Computed values

ZnSiF6 (zinc silicofluoride) (R-3, No. 148) / r2SCAN+rVV10 / V/N: 10.6 A^3/atom
BaNb2O3(PO4)2 (R-3m, No. 166) / HSE06 hybrid DFT / computed energy band gap: 3.51 eV; vs expt.: band gap = 3.55 eV (powder, UV/Vis spectroscopy)
SrY2Se4 (Pnma, No. 62) / r2SCAN meta-GGA / net magnetic moment μ: 0.00 Bohr magnetons per atom
tetragonal garnet calcium metagermanate / HSE06 hybrid DFT / computed energy band gap: 4.58 eV